Computed values

r2SCAN meta-GGA run on LaCe2SnO (P4/mmm) (remark: doubtful) finished: shear modulus (Hill average) = 34.68 GPa, Young's modulus (Hill average) = 89.11 GPa, elastic constant C11 = 122.0 GPa, elastic constant C12 = 37.42 GPa, elastic constant C13 = 45.77 GPa, elastic constant C33 = 119.4 GPa
DFT (PBEsol) run on NpCuPO (P4/nmm), +2.4% uniaxial strain along [001] finished: volume = 14.0 Å³/atom [measured: unstrained NpCuPO (P4/nmm): volume 14.57 Å³/atom (100 K, diffraction)]
HSE06 hybrid DFT run on KAcCl4 (Fd-3m) finished: formation energy = -2.45 eV/atom
r2SCAN+rVV10 run on TiZrSnSe6 (P312) finished: formation energy = -1.04 eV/atom
HSE06 hybrid DFT run on SrLaPSe (R3m) finished: formation energy = -1.96 eV/atom
DFT (PBEsol) run on Mg4HgPbSe4Te2 (Cm), (010) biaxial strain, ε = -1.5% finished: calculated band gap = 0.98 eV
LDA+U+SOC run on AmOBr, two-dimensional structure finished: largest spin moment on one atom = 5.696 μB, largest orbital moment on one atom, in size = 1.701 μB
DFT (PBEsol) run on gillespite-type SrCrSi4O10 finished: bulk modulus = 97 GPa
DFT (PBEsol) run on RaCr2Bi2 (I4/mmm) finished: density of states within about 0.2 eV of the Fermi level = 0.611 states/eV per atom, largest spin moment on one atom = 3.462 μB
r2SCAN meta-GGA run on W5Te8 (C2/m) finished: volume = 24.1 Å³/atom
r2SCANh run on calcium ferrite-type CaAl2O4, (001) biaxial strain, ε = +1.5% finished: calculated smallest direct gap = 6.547 eV
MACE-MPA-0+D3(BJ) (machine-learned potential) run on Ba2OTe (P4/nmm) finished: volume = 32.0 Å³/atom [measured: volume 31.49 Å³/atom (200 K, diffraction)]
mBJ run on NaBaZnSb (F-43m) (remark: doubtful) finished: hole mass (harmonic mean over directions) = 0.531 m_e
DFT (PBEsol) run on Zr3TeSeS4, two-dimensional structure (remark: doubtful) finished: electron effective mass = 0.40 m_e
HSEsol run on Ca2GeSe4 (Cmmm) finished: calculated smallest direct gap = 0.355 eV
DFT (PBEsol) run on MnGaGe (P4/nmm), spin-unpolarized finished: volume = 14.5 Å³/atom
DFT (PBEsol) run on RuFe3Ga4 (P4/mmm) finished: transverse speed of sound in a polycrystal = 3.140 km/s, elastic Debye temperature = 454.8 K
r2SCAN meta-GGA run on Fe3In2 (R-3m) finished: calculated band gap = 0.00 eV
PET-OMat-S (machine-learned potential) run on CdZn3Se4 (P-4m2) finished: shear modulus (Hill average) = 23.76 GPa, Young's modulus (Hill average) = 61.96 GPa, elastic constant C11 = 89.64 GPa, elastic constant C12 = 24.68 GPa, elastic constant C13 = 42.92 GPa, elastic constant C33 = 74.06 GPa
r2SCAN+D4 run on 27H-SiC, +0.5% uniaxial strain parallel to [11-20] finished: energy relative to the unstrained cell = 0.398 meV/atom, uniaxial stress, positive in tension = 2.477 GPa
MACE-MPA-0 (machine-learned potential) run on Sr2RuSe4 (I4/mmm) finished: elastic constant C44 = 8.65 GPa, Poisson's ratio (Hill average) = 0.402, longitudinal speed of sound in a polycrystal = 3.506 km/s, transverse speed of sound in a polycrystal = 1.419 km/s, elastic Debye temperature = 159.7 K
GW (G0W0@r2SCAN) run on In4GaP3As2 (Cm) finished: calculated smallest direct gap = 1.161 eV
DFT (PBEsol) run on MnNi5 (Imm2), on the lattice of MnPd5 finished: magnetic moment = 0.41 μB/atom
PET-OMat-S (machine-learned potential) run on Sc2TaMn (Imm2) finished: bulk modulus = 97 GPa